Calculated properties

HSE gives monoclinic Nb9Pd25Au2 (C2) (far pair) a density of states within about 0.4 eV of the Fermi level of 0.385 states/eV per atom.
LDA gives the (110) surface of Sr5CaZn4 (P4/mmm) (8.2 Å film) a density of states within about 0.2 eV of the Fermi level of 0.822 states/eV per atom.
GGA-PBEsol gives a (11-20) slab of MgCuAs (about 8 Å thick (on the ordered crystal's own axes), with Hg for the outermost Mg) a mean distance to the nearest neighbour of 2.476 Å, a height between the outermost atoms of 7.052 Å and a distance from a replaced site to the nearest atom of the rest of the film of 2.684 Å.
r²SCAN gives La3LuTe2SeS (Pm) a density of states within about 0.4 eV of the Fermi level of 0.471 states/eV per atom, a shear modulus (Hill average) of 33.50 GPa, a Young's modulus (Hill average) of 86.30 GPa, an energy of mixing from La4Te2SeS and Lu4Te2SeS in the P2/m structure of 11.90 meV/atom, a Poisson's ratio (Hill average) of 0.288 and a longitudinal speed of sound in a polycrystal of 4.043 km/s.
rMS-RPBEl predicts that trigonal CaAu2AgAl2 (P-3m1) has a density of states within about 0.2 eV of the Fermi level of 0.349 states/eV per atom.
r²SCAN gives a neutral missing O atom (next to 1 Sn) in rhombohedral La6SnO12 (R-3) (38-atom cell, from the pure elements) a defect formation energy of -0.56 eV.
r²SCAN gives TbTaO4 (C2/c) an energy of formation of -3.51 eV per atom.
PET-OMat-S (machine-learned potential) predicts that a (1 1 1) slab of cubic Mn2Rh6B (Fm-3m) (17.9 Å film) has a surface energy of 1.77 J/m².
GGA-PBEsol predicts that B incorporated on the C sublattice in hexagonal Zr2TiC (P-6m2) (1 in 8) (remark: doubtful: the average over energy may be far from the value at the Fermi level itself, and can even change the other way) has a density of states within about 0.4 eV of the Fermi level of 0.845 states/eV per atom.
GGA-PBEsol predicts that Tl substituting for Rb in RbCu2I3 (Pnma) (1 in 8) has a substitution energy of 1.87 eV.
HSE12 predicts that a (10-10) slab of hexagonal LuIrSn (P-62m) (6.4 Å film) has a work function of 3.67 eV.
r²SCAN predicts that monoclinic La4GeSb (P21/m) has an energy of formation of -0.85 eV per atom.
r²SCAN-L predicts that a (1 1 0) slab of orthorhombic Ag2Cu7 (Immm) (8.4 Å film) has a calculated band gap of 0.00 eV.
HSE predicts that a (110) slab of MgYAuAg (about 7 Å thick, with In for the outermost Ag) has a calculated band gap of 0.00 eV.
B3LYP gives a neutral O interstitial in LaVO4 (I41/a) (48-atom cell) a calculated widest gap near the Fermi level of 4.685 eV and a calculated gap between filled and empty levels of 4.685 eV. Experiment gives LaVO4 (P21/c) an optical gap of 3.4 eV (roughly, from a Tauc plot that assumes an indirect gap, at room temperature, by diffuse reflectance, on a polycrystal).
r²SCAN gives a (0 1 0) slab of monoclinic CsTlTeSe2 (C2/m) (10.7 Å film) a surface energy of 0.14 J/m².
r²SCAN predicts that Cl substituting for S (next to 3 Cd and 1 Zn) in Cd7ZnS2Se6 (Pm) (1 in 4) has a lattice constant a of 7.407 Å, a lattice constant b of 4.270 Å, a lattice constant c of 14.20 Å, a mean distance from the doped site to its 4 nearest neighbours of 2.747 Å and a change in volume per atom of 1.971 %.
optPBE-vdW gives a neutral missing Pd atom (next to 2 Ni, 2 Pd and 6 Si) in monoclinic IrPd3Ni4Si8 (Cm) (32-atom cell) a density of states within about 0.4 eV of the Fermi level of 0.306 states/eV per atom.
r²SCAN gives a neutral missing Au atom in monoclinic Y4AuAsSe2 (P2/m) (32-atom cell, from the pure elements) a defect formation energy of 1.86 eV.
r²SCAN predicts that the (110) surface of TiVZn4 (P4/mmm) (5.8 Å film) (remark: doubtful: the cells may be in different spin or electronic states, so their differences needn't come from the stated change) has a density of states within about 0.2 eV of the Fermi level of 0.818 states/eV per atom.
r²SCAN predicts that a neutral missing Pd atom in cubic Bi2Pd (Fm-3m) (24-atom cell, Pd-rich) has a defect formation energy of 1.15 eV.
HSEsol gives a (0 0 1) slab of tetragonal NbNiGe (I4/mmm) (12.9 Å film) a work function of 3.30 eV.
OFR2 predicts that Sn incorporated on the As sublattice in orthorhombic CoAsO4 (Imma) (1 in 4) has a net spin moment of the cell of 1 μB and a largest spin moment on one atom of 0.180 μB.
r²SCAN gives tetragonal Ge4Sn4SeSTe6 (I4mm) an energy of formation of -0.15 eV per atom.
vdW-DF3-opt1 gives a (0 1 0) slab of MnP-type IrSi (Pnma) (4.9 Å film) a density of states within about 0.2 eV of the Fermi level of 0.443 states/eV per atom.
BEEF-vdW predicts that orthorhombic TaMoSi (Pnma) has a calculated band gap of 0.00 eV.
AM05 gives ZnWO4 (P2/c) a calculated widest gap near the Fermi level of 2.779 eV and a calculated gap between filled and empty levels of 2.779 eV.
vdW-DF-cx gives hexagonal SrAu4Zn6 (P-6m2) a density of states within about 0.4 eV of the Fermi level of 0.363 states/eV per atom.
optB88-vdW gives tetragonal Ca4MgAg (P4/mmm) (remark: doubtful: it includes the strain energy of another functional's geometry) an energy of formation of -0.16 eV per atom.
r²SCAN+rVV10 predicts that the (010) surface of NaNiO2 (P21/c) (9.0 Å film) (remark: doubtful: it includes the strain energy of another functional's geometry) has a surface energy of 1.40 J/m².
r²SCAN+D3(BJ) predicts that a 2D sheet of trigonal ZnIn2Se4 (P3m1) (2 layers) (remark: doubtful: the k-mesh, or the interpolation on it, may be too coarse) has a work function of 6.79 eV.
PET-MAD-S 1.6+D3(BJ) (machine-learned potential) predicts that neutral antisite Cd on the Zn sublattice (site 2 of 2) in monoclinic CdSnZn2O4 (Pm) (32-atom cell, from the pure elements) (remark: doubtful: a label or description may not fit the structure that was computed) has a defect formation energy of 1.03 eV.